formula; space group; case; method; remark; calculated bandgap [eV]; experiment
hexagonal La2O3; P-3m1; -; GW (G0W0@PBE); -; 5.7; band gap 6.0 eV (indirect, approximate)
Zn2PBr; P3m1; -; PBE+D3(BJ); -; 0.0; -
WMoS3Se; -; sheet; PBE0@PBE; -; 2.9; -
Al2Sc3N5; R-3m; (0001) in-plane biaxial strain of -4.5%, no out-of-plane cell relaxation; DFT-PBEsol; -; 0.0; -
PdPtCo2; Cmmm; [001] axis strained by +2%, remaining dimensions unchanged; DFT-PBE; -; 0.0; -
AlGa4AsPSb3; Cm; -3% [001] uniaxial strain; PBE+D4; -; 0.3; -
silicon(IV) oxide (SiO2); P1; -; PBE+D3(BJ); -; 6.5; SiO2 (phase not stated): band gap 9.0 eV (indirect)
HfSi6C7; R3m; -; DFT-PBE; -; 1.0; -
Ga4VNbSc2Sb4; C222; fixed Sc2NbVAl4Sb4 cell; DFT-PBEsol; -; 0.0; -
cubic lanthanum aluminium oxide; -; -; HSE03; -; 4.6; LaAlO3 (perovskite, R-3c): band gap 5.6 eV
AlB5N6; P-62m; -4.5% [1-100] uniaxial strain; HSE06@PBE; -; 5.0; -
PdCoB2; Pmn21; on the lattice of FeCoB2; DFT-PBEsol; -; 0.0; -
ZrHfSr2O6; I4/m; -; HSE06@PBE; -; 5.6; -
ScAl6C2Te2; Pm; on the lattice of ScRh6C2Te2; DFT-r2SCAN; -; 0.0; -
GeBi3SbTe7; P3m1; under 1 GPa pressure; DFT-HSE06; doubtful: the step to a band edge, which was taken from another method's bands, may not hold here; 0.5; -
cobaltous iodide (CoI2); C2/m; -; DFT (LDA); -; 0.0; -
zinc-blende magnesium selenide; -; -; HSE06@PBE; -; 3.4; band gap 4.0 eV (zincblende)
zinc silicon nitride (ZnSiN2); P3m1; +1.5% (0001) biaxial strain; PBE0@PBE; -; 2.6; -
W3MoS8; Imm2; -2% uniaxial strain along [100]; PBE+D3(BJ); -; 0.9; Mo0.25W0.75S2 (alloy, P63/mmc): band gap 2.27 eV (1 layer, 300 K, scanning tunnelling spectroscopy)
NaKCl2; P-3m1; +1.5% (0001) biaxial strain; PBE0; -; 7.0; -
Al5GaInAs7; Cm; [010] axis strained by +2%, remaining dimensions unchanged; vdW-DF-C09; -; 1.0; -
SnTi2Ba3O9; P4/mmm; -; PBE+U; -; 1.9; -
B2 RuAl; Pm-3m; -1% biaxial strain in the (111) plane; DFT-PBEsol; -; 0.0; unstrained RuAl (Pm-3m): band gap 0 eV (metallic, no gap)
Ga6PAs2Sb3; Pm; -0.75% uniaxial strain along [001]; DFT-PBE; -; 0.0; -
In7PAs6; R3; -1.5% (11-20) biaxial strain; DFT-HSE06; -; 0.6; -
PtSb; P63/mmc; fixed NiSb cell; DFT-PBEsol; -; 0.0; unstrained PtSb (B8_1, P63/mmc): band gap 0 eV (a metal, no gap)
Sr4MoFe3O12; P4/mmm; -; MS2; -; 0.0; -
Cu2ZnSnS4; I-4; -; DFT-PBEsol; doubtful: the gap is so narrow that the bands may be crossed or inverted; 0.1; -
α-anhydrous magnesium sulfate; -; -0.5% (001) biaxial strain; DFT-PBEsol; -; 5.7; -
AlScAs2; P4/mmm; -; DFT-PBE; -; 0.0; -
Al4PAs2Sb; P3m1; on the lattice of Ga4PAs2Sb; DFT-r2SCAN; -; 1.0; -
ScAlN2; Pmmn; -; RPBE; -; 0.9; -